First-principles data

With SevenNet-l3i5 (machine-learned potential), we obtain for BN (space group F-43m) a volume per atom of 5.9 Å³ per atom. As measured, BN (F-43m) has a volume of 5.91 Å³/atom (diffraction). With PET-OMAD-S (machine-learned potential), we obtain for layered RhLiO2 (space group R-3m) a volume per atom of 9.3 Å³ per atom. With DFT (PBE), we obtain for tetragonal Ru2AlTa (space group P4/mmm) a volume per atom of 14.8 Å³ per atom. Calculations on rutile-type iridium oxide ((100) biaxial strain, ε = -2.25%) with MACE-MPA-0 (machine-learned potential) yield a volume per atom of 11.0 Å³ per atom. As measured, unstrained IrO2 (P42/mnm) has a volume of 10.68 Å³/atom (diffraction). Calculations on rhombohedral LiNCO (space group R3m) with PET-OMAD-S (machine-learned potential) yield a volume per atom of 10.7 Å³ per atom. Calculations on AgCuS (space group Cmcm) with PET-OMAD-S (machine-learned potential) yield a volume per atom of 17.6 Å³ per atom. Experimentally, it has a volume of 18.00 Å³/atom (diffraction). With DFT (LDA), we obtain for BeTe (space group F-43m) a volume per atom of 21.5 Å³ per atom. With PET-OMAD-S (machine-learned potential), we obtain for cubic Na4IBr3 (space group Pm-3m) a volume per atom of 28.0 Å³ per atom. Calculations on LuCo3B2 (space group P6/mmm) with PET-OMAD-S (machine-learned potential) yield a volume per atom of 10.2 Å³ per atom. As measured, LuCo3B2 (P6/mmm) has a volume of 10.77 Å³/atom (diffraction). With DFT (r2SCAN), we obtain for trigonal WTaSi (space group P3m1) a volume per atom of 16.6 Å³ per atom. With DFT (PBEsol), we obtain for HfAu2Zn (space group Fm-3m) a volume per atom of 17.1 Å³ per atom. Calculations on GaAlN2 (space group R3m) (+0.8% biaxial strain in the (0001) plane) with DFT (PBEsol) yield a volume per atom of 11.1 Å³ per atom. Calculations on YPtSb (space group F-43m) with DFT (PBEsol) yield a volume per atom of 23.2 Å³ per atom. In experiments on it, the volume is 23.05 Å³/atom (diffraction). Calculations on tetragonal Cd2LiP2 (space group I4/mmm) with DFT (PBE) yield a volume per atom of 21.7 Å³ per atom. With DFT (LDA), we obtain for CdTe (cadmium telluride) a volume per atom of 32.8 Å³ per atom. In the lab, it shows a volume of 34.01 Å³/atom (diffraction). Calculations on A15 IrNb3 with revPBE yield a volume per atom of 17.4 Å³ per atom. In experiments on it, the volume is 16.92 Å³/atom (diffraction). With DFT (LDA), we obtain for OsAl2 (space group I4/mmm) (-0.5% biaxial strain in the (110) plane) a volume per atom of 13.4 Å³ per atom. With vdW-DF-C09, we obtain for rhombohedral BiCsSe2 (space group R-3m) a volume per atom of 33.0 Å³ per atom. With DFT (LDA), we obtain for monoclinic TaYSe4 (space group P2/c) a volume per atom of 23.5 Å³ per atom. Calculations on Rb3VO8 (space group I-42m) with PET-OMAD-S (machine-learned potential) yield a volume per atom of 15.7 Å³ per atom. Calculations on trigonal AlYN2 (space group P3m1) with PET-OMat-S (machine-learned potential) yield a volume per atom of 14.5 Å³ per atom. Calculations on SnZn2O3 (space group I4/mmm) with SevenNet-l3i5 (machine-learned potential) yield a volume per atom of 12.7 Å³ per atom. With PET-OMAD-S (machine-learned potential), we obtain for antiperovskite Sr3SnO (space group Pm-3m) a volume per atom of 26.4 Å³ per atom. With revPBE, we obtain for cubic MoTi (space group Pm-3m) a volume per atom of 16.1 Å³ per atom. Calculations on GaBAs2 (space group R3m) (+1.6% biaxial strain in the (0001) plane) with DFT (PBEsol) yield a volume per atom of 18.4 Å³ per atom. Calculations on wurtzite InSb (space group P63mc) (started as Cmc21) with DFT (PBEsol) yield a volume per atom of 34.7 Å³ per atom. In the lab, InSb (F-43m) shows a volume of 33.98 Å³/atom (diffraction). Calculations on ZrTi3N2 (space group Amm2) with DFT (PBEsol) yield a volume per atom of 13.0 Å³ per atom. Calculations on CdHgSeTe (space group R3m) with Stillinger-Weber (force field) yield a volume per atom of 30.7 Å³ per atom. Calculations on LiCuGa2Te4 (space group I-4) with DFT (PBEsol) yield a volume per atom of 27.9 Å³ per atom. Calculations on tetragonal PtRhCu2 (space group I4/mmm) with DFT (PBEsol) yield a volume per atom of 12.9 Å³ per atom. Calculations on tetragonal NiZr2 (space group I4/mcm) with DFT (LDA) yield a volume per atom of 17.1 Å³ per atom. Experiment gives it a volume of 18.47 Å³/atom (diffraction). Calculations on InAlPAs (space group P3m1) (-0.75% biaxial strain in the (0001) plane) with AM05 yield a volume per atom of 23.9 Å³ per atom.